Within r²SCAN+rVV10, BaTa2O5F2 (I4/mmm, no. 139) is found to have a bulk modulus K of 99 GPa.
Sc2Th2Sn2O3 (I4/mmm) was studied in DFT (r2SCAN), where its bulk modulus K equals 105 GPa.
hexagonal Na3P (P63/mmc) was studied in r²SCAN+rVV10, where its bulk modulus K equals 28 GPa. In the lab, it shows a bulk modulus of 26.5 GPa (hexagonal Na3As-type, powder, 300 K, XRD pressure-volume data).
Within r²SCAN+rVV10, EuIBr (Pnma, no. 62) is found to have a bulk modulus K of 35 GPa.
NdScN2 (R-3m) was studied in DFT (PBE), where its bulk modulus K equals 159 GPa.
Within DFT (r2SCAN), ReNiP (Pnma, no. 62) is found to have a bulk modulus K of 265 GPa.
Ti3Sn (Cmcm) was studied in DFT (r2SCAN), where its bulk modulus K equals 125 GPa.
Within r²SCAN+rVV10, Li2VO3Cl (P21/m) is found to have a bulk modulus K of 40 GPa.
Within DFT (r2SCAN), ScCo2C2 (P6_3/mmc, no. 194) is found to have a bulk modulus K of 237 GPa.
Within DFT (PBE), La3TiVN6 (I4mm, no. 107) (no spin) is found to have a bulk modulus K of 149 GPa.
Within DFT (PBE), ErTi3Bi4 (Fmmm, no. 69) is found to have a bulk modulus K of 73 GPa.
CeFeSi2 (Cmcm, no. 63) was studied in DFT (PBE), where its bulk modulus K equals 126 GPa.
half-Heusler ScNiSb (F-43m, no. 216) was studied in r²SCAN+rVV10, where its bulk modulus K equals 116 GPa.
MgZrN2 (I4_1/amd, no. 141) was studied in DFT (PBE), where its bulk modulus K equals 185 GPa.
CaBe2Ge2 (P4/nmm, no. 129) was studied in DFT (PBE), where its bulk modulus K equals 74 GPa.
LaCuGa2 (Cmcm, no. 63) was studied in r²SCAN+rVV10, where its bulk modulus K equals 87 GPa.
CsLaTa2O7 (P4/mmm) was studied in r²SCAN+rVV10, where its bulk modulus K equals 91 GPa.
half-Heusler ZrIrAs (F-43m, no. 216) was studied in DFT (r2SCAN), where its bulk modulus K equals 170 GPa.
Si16Sb8As30Te9 (P-3, no. 147) was studied in r²SCAN+rVV10, where its bulk modulus K equals 31 GPa.
Within DFT (PBE), ScPt (Cmcm, no. 63) is found to have a bulk modulus K of 119 GPa.
normal spinel Li2ZnCl4 was studied in DFT (r2SCAN), where its bulk modulus K equals 36 GPa.
La3Mg (Pm-3m, no. 221) was studied in DFT (r2SCAN), where its bulk modulus K equals 30 GPa.
RbCuSb2Se4 (Cmcm) was studied in r²SCAN+rVV10, where its bulk modulus K equals 43 GPa.
Within DFT (r2SCAN), LuScNiSi2 (C2/m, no. 12) is found to have a bulk modulus K of 120 GPa.